Calculated properties

monoclinic Au5GaPd4 (C2/m, No. 12) by r2SCAN meta-GGA → bulk modulus 160 GPa
C3H7ClN8 (P-1) by r2SCAN+rVV10 → nearest neighbours (H–N) 1.01 Å, nearest neighbours (C–N) 1.30 Å, nearest neighbours (H–Cl) 2.18 Å
monoclinic AsB3O6 (C2, No. 5) by r2SCAN shifted to the HSE06 gap → refractive index at long wavelengths 1.73, electronic permittivity 3.00, refractive index at 589 nm 1.75, birefringence at long wavelengths 0.187, birefringence at 589 nm 0.202, Abbe number 48
tetragonal CuNi2Rh (P4/mmm, No. 123) by r2SCAN meta-GGA → magnetic moment 0.6 μB per atom
orthorhombic IrN2Ti4 (Cmcm, No. 63) by r2SCAN meta-GGA → reflectance (450 nm) 49 %, reflectance (550 nm) 53 %, reflectance (633 nm) 58 %, reflectance (650 nm) 58 %
monoclinic C7H12O6 (P21, No. 4) by r2SCAN+rVV10 → energy above hull 201 meV/atom, cohesive energy 4.53 eV/atom, density 1.58 g/cm³
monoclinic NaS3TlU (P21/m, No. 11) by r2SCAN+rVV10 → spin polarisation of current 100 %
CsEuCl3 (Pm-3m) by HSE06 hybrid DFT → calculated band gap 2.9 eV; vs measured: CsEuCl3 (P4/mbm): optical gap = 2.91 eV (powder, diffuse reflectance)
tetragonal Cu2HgMnSe4 (I-42m, No. 121) by r2SCAN meta-GGA → calculated whole band gap of the insulating spin 1.35 eV
monoclinic C11H20N2O (P21, No. 4) by r2SCAN+rVV10 shifted to the HSE06 gap → refractive index at 589 nm (at 44° from a) 1.60, refractive index at 589 nm (along b) 1.66, refractive index at 589 nm (at 42° from c) 1.66
BaNiRh2 (R3m) by r2SCAN meta-GGA → electrons per atom (filled shells, Ba 5p) 6.0, band centre from the Fermi level (filled shells, Ba 5p) -13.44 eV, electrons per atom (filled shells, Ni 3d) 8.8, band centre from the Fermi level (filled shells, Ni 3d) -1.67 eV, electrons per atom (filled shells, Rh 4d) 8.4, band centre from the Fermi level (filled shells, Rh 4d) -2.59 eV
Y8CTe3Se3 (R-3m) by r2SCAN+rVV10 → calculated band gap 0.0 eV
monoclinic Ga7La3Pt4 (C2/m, No. 12) by r2SCAN meta-GGA → elastic constant (C11) 142 GPa, elastic constant (C12) 74.3 GPa, elastic constant (C13) 70.1 GPa, elastic constant (C22) 163 GPa, elastic constant (C23) 94.8 GPa, elastic constant (C33) 142 GPa
orthorhombic CoNiRh14 (Amm2, No. 38) by r2SCAN meta-GGA → mean Bader charge (Co) 0.48 e, mean Bader charge (Ni) 0.21 e, mean Bader charge (Rh) -0.05 e
monoclinic Br6TaTl (C2/c, No. 15) by r2SCAN+rVV10 → distance to the next valence band 0.10 eV
trigonal Cu2GdLiP2 (P-3m1, No. 164) by r2SCAN meta-GGA → electrons per atom (filled shells, Gd 5d) 2.2, electrons per atom (filled shells, Gd 4f) 7.1, band centre from the Fermi level (filled shells, Gd 4f) -5.50 eV, electrons per atom (filled shells, Cu 3d) 9.7, band centre from the Fermi level (filled shells, Cu 3d) -3.67 eV, electrons per atom (filled shells, P 3p) 4.2
cubic Co4NbNi (F-43m, No. 216) by r2SCAN with spin–orbit coupling → spin magnetisation 1.02 T
orthorhombic In3LaMgRu (Pmma, No. 51) by r2SCAN meta-GGA → volume 23 Å³ per atom
hexagonal Cu2Ge (P-62m, No. 189) by r2SCAN meta-GGA → interband ε2 (0.5 eV) 97, interband ε2 (0.75 eV) 62, interband ε2 (1 eV) 39, interband ε2 (1.25 eV) 24, interband ε2 (1.5 eV) 19, interband ε2 (2 eV) 18
tetragonal AgAl7La2 (P4mm, No. 99) by r2SCAN meta-GGA → mean Bader basin volume (La) 23.7 Å³, mean Bader basin volume (Ag) 30.0 Å³, mean Bader basin volume (Al) 19.1 Å³
monoclinic Sb6Sc5Zr (C2/m, No. 12) by r2SCAN+rVV10 → calculated band gap with spin-orbit coupling 0.00 eV
monoclinic C3Si3Ti2V4 (C2/c, No. 15) by r2SCAN meta-GGA → wavelength (dip in reflectance) 420 nm, reflectance (dip in reflectance) 41 %
triclinic Cd6H2O19Si6 (P-1, No. 2) by r2SCAN meta-GGA → volume 13 Å³ per atom
tetragonal GaHf2Ni2 (P4/mbm, No. 127) by r2SCAN meta-GGA → nearest neighbours (Ni–Ni) 2.47 Å, nearest neighbours (Hf–Ni) 2.57 Å, nearest neighbours (Ni–Ga) 2.72 Å